Simulation summary

Crystal & Symmetry & Case & Theory & Remark & Result & expt. \\
\hline
yttrium silver phosphide (YAg3P) & P4mm & - & r2SCAN & - & density ρ 7.445 g/cm^3; ⟨d_NN⟩ 2.676 Å; unit cell dimension a 3.944 Å; unit-cell parameter c 6.358 Å; d_avg (Ag site to first-shell neighbours) 2.707 Å & - \\
Cr-Co-Ga compound CrCo2Ga & I4/mmm & - & r2SCAN & doubtful: two programs disagree under PBEsol & density ρ 8.714 g/cm^3 & - \\
titanium zirconium carbide (TiZrC) & P3m1 & - & r2SCAN & - & density ρ 5.430 g/cm^3; ⟨d_NN⟩ 2.188 Å; unit cell dimension a 3.205 Å; unit-cell parameter c 5.196 Å; ⟨d_NN⟩ (Ti site, 3-fold coordination) 2.137 Å & - \\
Mg2Zr2Al & I4/mmm & - & r2SCAN & - & density ρ 4.054 g/cm^3; ⟨d_NN⟩ 2.981 Å; unit cell dimension a 3.038 Å; unit-cell parameter c 22.90 Å; ⟨d_NN⟩ (Al site, 12-fold coordination) 2.975 Å & - \\
Br4I3Cl & Imm2 & - & rVV10 & - & density ρ 4.405 g/cm^3; ⟨d_NN⟩ 2.689 Å; unit cell dimension a 6.950 Å; unit-cell parameter b 17.37 Å; unit-cell parameter c 4.595 Å; mean separation ⟨d⟩ between chlorine and its 2 closest neighbors 2.605 Å & - \\
Cu4Sn2S2Te3Se & P1 & - & r2SCAN & - & density ρ 5.696 g/cm^3; ⟨d_NN⟩ 2.405 Å; unit cell dimension a 6.783 Å; unit-cell parameter b 7.064 Å; unit-cell parameter c 7.112 Å; mean separation ⟨d⟩ between selenium and its 4 closest neighbors 2.473 Å & - \\
Y3Zn2Al & P4/mmm & - & r2SCAN & - & density ρ 5.127 g/cm^3; ⟨d_NN⟩ 3.091 Å; unit cell dimension a 3.559 Å; unit-cell parameter c 10.85 Å; ⟨d_NN⟩ (Al site, 8-fold coordination) 3.132 Å & - \\
GePtO4 & I41md & - & HSE06 & - & density ρ 9.175 g/cm^3; ⟨d_NN⟩ 1.890 Å; unit cell dimension a 6.321 Å; unit-cell parameter c 6.010 Å; ⟨d_NN⟩ (Ge site, 6-fold coordination) 1.897 Å & - \\
sodium calcium lanthanum bromide (NaCaLaBr6) & P3 & - & r2SCAN & - & density ρ 4.443 g/cm^3; ⟨d_NN⟩ 3.058 Å; unit cell dimension a 8.018 Å; unit-cell parameter c 4.573 Å; ⟨d_NN⟩ (Br site, 12-fold coordination) 3.462 Å & - \\
barium silver nitride (Ba2AgN) & R3m & - & r2SCAN & - & density ρ 5.688 g/cm^3; ⟨d_NN⟩ 2.947 Å; unit cell dimension a 4.035 Å; unit-cell parameter c 24.63 Å; ⟨d_NN⟩ (N site, 6-fold coordination) 2.767 Å & - \\
magnesium zinc cadmium oxide (MgZn2Cd4O7) & Imm2 & - & r2SCAN & - & density ρ 5.995 g/cm^3; ⟨d_NN⟩ 2.037 Å; unit cell dimension a 3.383 Å; unit-cell parameter b 23.86 Å; unit-cell parameter c 4.917 Å; mean separation ⟨d⟩ between zinc and its 4 closest neighbors 1.982 Å & - \\
Rh2AgIn & P4/mmm & - & r2SCAN & - & density ρ 11.10 g/cm^3; ⟨d_NN⟩ 2.739 Å; unit cell dimension a 3.182 Å; unit-cell parameter c 6.330 Å; ⟨d_NN⟩ (Ag site, 8-fold coordination) 2.775 Å & - \\
calcium gold phosphide (CaAuP) & P63/mmc & - & PBEsol & - & density ρ 7.318 g/cm^3; ⟨d_NN⟩ 2.672 Å; unit cell dimension a 4.230 Å; unit-cell parameter c 7.849 Å; ⟨d_NN⟩ (P site, 3-fold coordination) 2.442 Å & a = 4.245, c = 7.87 Å (diffraction) \\
praseodymium indium selenide (PrInSe2) & Amm2 & - & PBEsol & - & density ρ 7.012 g/cm^3; ⟨d_NN⟩ 2.819 Å; unit cell dimension a 4.370 Å; unit-cell parameter b 4.028 Å; unit-cell parameter c 11.13 Å; ⟨d_NN⟩ (In site, 3-fold coordination) 2.861 Å & - \\
Ba3GeS4O & R3m & - & r2SCAN & - & density ρ 4.030 g/cm^3; ⟨d_NN⟩ 2.395 Å; unit cell dimension a 9.356 Å; unit-cell parameter c 10.26 Å; mean shortest distance from O to any other atom 1.770 Å; mean shortest distance from S to any other atom 2.449 Å & Ba3GeS4O (orthorhombic): density = 4.438 g/cm³ (calculated from X-ray cell) \\
Sc-Rh-Zn compound ScRhZn4 & F-43m & under uniaxial strain of -1.2% in the [001] direction & r2SCAN & - & density ρ 7.954 g/cm^3; ⟨d_NN⟩ 2.592 Å; shortest Sc–neighbor distance in the first coordination shell 2.886 Å; maximum first-shell Sc–neighbour separation r_max 3.028 Å; mean transverse strain ε_trans 0.282 % & - \\
zinc-blende ZnS & F-43m & -0.8% (110) biaxial strain & r2SCAN & - & density ρ 4.177 g/cm^3; ⟨d_NN⟩ 2.323 Å; shortest S–neighbor distance in the first coordination shell 2.323 Å; maximum first-shell S–neighbour separation r_max 2.329 Å; lattice strain perpendicular to the (110) planes 0.603 % & unstrained ZnS (cubic (-43m), F-43m): density = 4.087 g/cm³ (single crystal) \\
Hf-V-Mn compound Hf2V3Mn & R-3m & - & r2SCAN & - & density ρ 10.07 g/cm^3; ⟨d_NN⟩ 2.603 Å; unit cell dimension a 5.238 Å; unit-cell parameter c 11.75 Å; ⟨d_NN⟩ (Hf site, 16-fold coordination) 3.020 Å & - \\
Ga4Sb3P & P-43m & - & HSE06 & - & density ρ 5.271 g/cm^3; ⟨d_NN⟩ 2.515 Å; unit cell dimension a 5.969 Å; mean separation ⟨d⟩ between phosphorus and its 4 closest neighbors 2.444 Å; mean separation ⟨d⟩ between antimony and its 4 closest neighbors 2.635 Å & - \\
SrMgIn2 & Fm-3m & - & r2SCAN & - & density ρ 5.140 g/cm^3; ⟨d_NN⟩ 3.297 Å; unit cell dimension a 7.614 Å; ⟨d_NN⟩ (Sr site, 8-fold coordination) 3.297 Å & - \\
calcium barium titanium oxide (CaBaTi2O6) & Amm2 & - & r2SCAN & - & density ρ 4.857 g/cm^3; ⟨d_NN⟩ 2.006 Å; unit cell dimension a 3.855 Å; unit-cell parameter b 7.693 Å; ⟨d_NN⟩ (Ba site, 4-fold coordination) 2.711 Å & - \\
barium silver antimonide (Ba2AgSb) & R3m & - & r2SCAN & - & density ρ 4.699 g/cm^3; ⟨d_NN⟩ 3.468 Å; unit cell dimension a 4.999 Å; unit-cell parameter c 24.71 Å; ⟨d_NN⟩ (Sb site, 6-fold coordination) 3.422 Å & - \\
cadmium lead bromide (CdPbBr6) & R-3 & - & r2SCAN & - & density ρ 5.290 g/cm^3; ⟨d_NN⟩ 2.756 Å; unit cell dimension a 6.810 Å; unit-cell parameter c 18.74 Å; ⟨d_NN⟩ (Pb site, 6-fold coordination) 2.752 Å & - \\
WV3S8 & P-6m2 & - & r²SCAN+D3(BJ) & - & density ρ 4.671 g/cm^3; ⟨d_NN⟩ 2.364 Å; unit cell dimension a 3.168 Å; unit-cell parameter c 24.27 Å; ⟨d_NN⟩ (V site, 6-fold coordination) 2.351 Å & - \\